Computed values

At the HLE17 level, Sr2Lu2Cu2Se3S3 (space group Cm) (+3% uniaxial strain along [010]) shows a calculated band gap Eg of 2.29 eV.
At the DFT (PBEsol) level, In2PdLaSi (space group Imm2, no. 44) shows a polycrystalline P-wave velocity of 4.255 km/s, an aggregate shear-wave velocity VS of 2.258 km/s and a θD^el of 270.1 K.
According to DFT (r2SCAN), chalcopyrite silver aluminium selenide (space group I-42d, no. 122) (-1% uniaxial strain parallel to [001]) (remark: without LO-TO splitting) has a highest optical phonon frequency at Γ of 362 cm-1.
According to DFT (r2SCAN), Pd4Ag4Ge (space group I4/mmm, no. 139) has a N(E) within ~0.2 eV of EF of 0.382 states/eV per atom.
According to DFT (PBEsol), zinc-blende MgSe (space group F-43m) has a low-frequency dielectric constant of 7.2.
At the M06-SX level, quicklime (CaO) (space group P63/mmc, no. 194) shows a volume per atom of 16.8 A^3/atom. Measurements on CaO (Fm-3m) find a volume of 13.95 Å³/atom (298 K, diffraction).
According to DFT (PBEsol), BeZn2Te3 (space group P3m1) (at 1.5 GPa) has a lowest optical-branch frequency at the BZ center (negative for an imaginary mode) of 34.67 cm-1.
According to HSEsol, Au2CdSiSe4 (space group I-42m) has a calculated band gap Eg of 0.39 eV.